Computed values

rVV10 gives filled skutterudite PrRu4P12 an energy of formation of -0.6 eV per atom.
HSE06+D3 predicts that RbSn2Br5 in No. 140 has a lattice constant a of 8.243 Å and a lattice constant c of 14.489 Å. In experiments on it, a = 8.433, c = 14.735 Å (tetragonal, (NH4)Pb2Br5 type, 295 K, neutron powder diffraction).